gamma-indium monoselenide [#160], +0.8% axial strain in the [112̄0] direction
functional: PBE+D3(BJ)
remark: doubtful: the gap is so narrow that the bands may be inverted
electron effective mass: 0.06 m_e
measured: unstrained InSe (layered, R3m): electron mass = 0.081 m_e (along c, cyclotron resonance)

La₂YScO₆ [#38]
functional: PBEsol
electron effective mass: 0.96 m_e